Computed values

orthorhombic AlB2Ga3N6 in Amm2 was studied in rev-vdW-DF2 (remark: doubtful), where its mh* (harmonic average over directions) equals 0.598 m_e.

rock-salt OZn in Fm-3m (+1.6% equibiaxial strain in (001)) was studied in HSE06@PBE, where its calculated bandgap energy equals 2.5 eV. In experiments on unstrained OZn (hexagonal), the band gap is 3.3 eV (4 K, direct).

Within PBE, AlBNAs in Pmm2 is found to have an E_form of -0.2 eV/atom.

Within PBEsol, monoclinic CN2Nb4Ta2 in C2 (+1% strain along [001], no Poisson relaxation) is found to have an average DOS within approximately ±0.2 eV of the Fermi level of 0.325 states/eV per atom, an E_strained − E_unstrained of 1.943 meV per atom and a uniaxial stress (+ tensile, − compressive) of 4.523 GPa.

Sb2S3 in R-3m was studied in PBE+D3, where its cell volume per atom equals 24 Å³/atom. In the lab, Sb2S3 (Pnma) shows a volume of 24.38 Å³/atom (293 K, diffraction).

rhombohedral AlInO3 in R3c (-0.75% strain applied along the [1-100] axis) was studied in PET-OMAD-S (machine-learned potential), where its E_strained − E_unstrained equals 0.501 meV per atom and its uniaxial stress (+ tensile, − compressive) equals -2.118 GPa.

monoclinic Ag3Cu3Sn2 in Pm (+0.8% strain applied along the [001] axis) was studied in PBEsol, where its a-axis length equals 7.534 Å, its unit cell dimension b equals 4.475 Å, its c lattice constant equals 7.717 Å, its mass density equals 9.650 g/cm³, its average distance from each atom to its closest neighbor equals 2.740 Å and its d_min(Sn–first shell) equals 2.754 Å.

Within PBE, monoclinic Al2Ga2InSb6Y in Cm (remark: doubtful: it includes the strain energy of another functional's geometry) is found to have an E_form of -0.2 eV/atom.